formula & symmetry & case & functional & remark & average volume per atom [Å³/atom] & lab value \\
\hline
zinc monoselenide & - & uniaxial strain ∥ [110]: +3% & PET-OMat-S+D3(BJ) (machine-learned potential) & - & 22.9 & unstrained ZnSe (F-43m): volume 22.55 Å³/atom (diffraction) \\
In$_{4}$TeSe$_{2}$S & Cm & - & rVV10 & - & 31.5 & - \\
Y3GaAl2N6 & P3m1 & - & HSE & - & 14.3 & - \\
SbNO & Cc & - & HSE & - & 20.8 & - \\
ScMnAsO & P4/nmm & - & r2SCAN+rVV10 & - & 14.9 & - \\
iron cobalt germanide (Fe$_{3}$Co$_{4}$Ge) & P4/mmm & at a pressure of 8 GPa & SevenNet-l3i5 (machine-learned potential) & - & 11.1 & - \\
Ag4InSn & Amm2 & - & BEEF-vdW & - & 20.8 & - \\
TiMo3Si2C6 & P3m1 & -0.75% uniaxial strain along [0001] & r²SCAN & - & 12.0 & - \\
magnesium scandium gallium oxide (Mg$_{3}$ScGaO$_{6}$) & R3m & - & DFT-LDA & - & 11.2 & - \\
MgAg$_{2}$SiS$_{4}$ & I$\bar{4}$ & - & HISS & - & 21.7 & - \\
Pb$_{2}$SnSSe$_{2}$ & Imm2 & - & vdW-DF & - & 30.5 & - \\
Y-Ru-Cu compound YRuCu & Imma & biaxial ε$_{∥}$ = +1%, (001) plane & HSE & - & 17.2 & - \\
Ba-Cd-Au-Ga compound BaCdAu$_{2}$Ga & I$\bar{4}$m2 & - & HSE & - & 25.0 & - \\
Hf-Ir-Ga compound HfIr$_{2}$Ga & Fmmm & - & GGA-PBEsol & - & 15.4 & - \\
hafnium zirconium aluminum carbide (Hf$_{2}$ZrAlC$_{4}$) & Pmmm & - & GGA-PBEsol & - & 11.9 & - \\
potassium copper silver carbide (K$_{3}$CuAg$_{2}$C$_{6}$) & C2/m & - & GGA-PBEsol & doubtful: it relaxed to a cell whose proportions differ from the given one's by over 8% & 23.0 & - \\